Simulation summary

## HfTiO$_{4}$ (hafnium titanate) (Pnc2), biaxial ε$_{∥}$ = +2.4%, (001) plane
PBE0 results
calculated minimum direct energy gap: 5.229 eV

## HfGeO$_{4}$ (hafnium germanate) (P$\bar{4}$m2)
GW (G₀W₀@PBE) results
calculated minimum direct energy gap: 1.990 eV

## Pb$_{8}$SSe$_{3}$Te$_{4}$ (C2/m)
HSE06@PBE results
calculated minimum direct energy gap: 0.773 eV

## SnZnO2 (P3m1)
DFT (PBE) results
remark: doubtful: the gap is so narrow that the bands may be crossed or inverted
calculated minimum direct energy gap: 0.839 eV

## layered LiRhO$_{2}$
HSE03 results
calculated minimum direct energy gap: 3.154 eV

## rhombohedral antimony(III) iodide (R$\bar{3}$), biaxial ε$_{∥}$ = -0.5%, (0001) plane
PBE+D3(BJ) results
calculated minimum direct energy gap: 2.035 eV
experiment: unstrained SbI3 (R-3): band gap = 2.3 eV

## Sr$_{2}$PbSnO$_{6}$ (Fm$\bar{3}$m)
hybrid DFT (HSE06) results
calculated minimum direct energy gap: 1.363 eV

## PbSi5Ge6 (C2)
HSE06@PBE results
calculated minimum direct energy gap: 1.013 eV

## GaB$_{2}$N$_{3}$ (Cmcm)
DFT (r2SCAN) results
calculated minimum direct energy gap: 3.100 eV

## Y$_{3}$Sc$_{2}$InN$_{6}$ (P2/m)
DFT (r2SCAN) results
calculated minimum direct energy gap: 0.965 eV

## SnGe$_{5}$Se$_{6}$ (Pm), biaxial ε$_{∥}$ = +1%, (001) plane
hybrid DFT (HSE06) results
calculated minimum direct energy gap: 0.275 eV

## 3C-germanium carbide
DFT (PBE) results
calculated minimum direct energy gap: 3.174 eV

## CuAu-ordered AlGaN$_{2}$
HSE06@PBE results
calculated minimum direct energy gap: 3.949 eV

## 3C-carborundum (F$\bar{4}$3m), (111)-plane biaxial strain: +3%, cell clamped out of plane
PBE+D3 results
calculated minimum direct energy gap: 4.283 eV
experiment: unstrained SiC (cubic, F-43m): smallest direct gap = 6.0 eV (300 K)

## TiSn$_{2}$S$_{3}$Se$_{3}$, two-dimensional crystal, uniaxial Δa/a$_{0}$ = +1%, with a the shortest lattice vector
SCAN results
calculated minimum direct energy gap: 0.853 eV

## YIn$_{2}$N$_{3}$ (C2/c)
HSEsol results
calculated minimum direct energy gap: 1.986 eV

## Sn$_{3}$In$_{2}$O$_{6}$ (I4/mmm), cell parameters taken from Pb$_{3}$In$_{2}$O$_{6}$
hybrid DFT (HSE06) results
calculated minimum direct energy gap: 0.862 eV

## SnMgS$_{2}$ (P4mm), pressure: 2 GPa
vdW-DF results
calculated minimum direct energy gap: 0.777 eV

## Na$_{3}$HI$_{2}$ (P4/mmm)
DFT (PBE) results
calculated minimum direct energy gap: 3.883 eV

## SrTiO$_{3}$ (strontium titanium oxide) (Amm2), biaxial ε$_{∥}$ = +2%, (010) plane
GW (G₀W₀@PBEsol) results
calculated minimum direct energy gap: 4.260 eV
experiment: unstrained SrTiO3 (cubic perovskite, Pm-3m): smallest direct gap = 3.75 eV

## Ga$_{2}$B$_{2}$N$_{3}$P (Cm)
DFT (PBE) results
calculated minimum direct energy gap: 1.046 eV

## CdZnO$_{2}$ (R$\bar{3}$m)
DFT-LDA results
calculated minimum direct energy gap: 0.216 eV

## Mg$_{5}$ZnS$_{6}$ (P4/mmm)
PBE+D3 results
calculated minimum direct energy gap: 1.908 eV

## InAl$_{2}$As$_{3}$ (P3m1)
PBE0@PBE results
calculated minimum direct energy gap: 2.414 eV

## Sr2BiTaO6 (Amm2), +3% shear strain between [001] and [100]
DFT-LDA results
calculated minimum direct energy gap: 1.683 eV

## LaLuTa$_{2}$O$_{8}$ (C2), biaxial ε$_{∥}$ = -3.6%, (100) plane
DFT (PBE) results
calculated minimum direct energy gap: 3.956 eV

## Cu$_{2}$GaInSe$_{4}$ (I$\bar{4}$)
HSEsol results
calculated minimum direct energy gap: 0.968 eV

## Li12Au4SO11 (Amm2), -0.75% uniaxial strain along [010]
DFT (r2SCAN) results
calculated minimum direct energy gap: 2.019 eV

## alpha-trisilicon tetranitride (P31c), biaxial ε$_{∥}$ = -0.5%, (0001) plane
DFT (PBE) results
calculated minimum direct energy gap: 4.846 eV
experiment: unstrained Si3N4 (P31c): optical gap = 5.6 eV (powder, diffuse reflectance edge)

## cubic boron monophosphide
PBE0 results
calculated minimum direct energy gap: 5.050 eV
experiment: BP (F-43m): smallest direct gap = 4.25 eV (film, photo- and electroreflectance)

## NaGaSi$_{2}$O$_{6}$ clinopyroxene, +2.25% uniaxial deformation along [100]
HSE06@PBE results
calculated minimum direct energy gap: 5.874 eV

## Li$_{9}$P$_{2}$N (R$\bar{3}$m), (10$\bar{1}$0)-plane biaxial strain: +3%, cell clamped out of plane
optB86b-vdW results
calculated minimum direct energy gap: 1.296 eV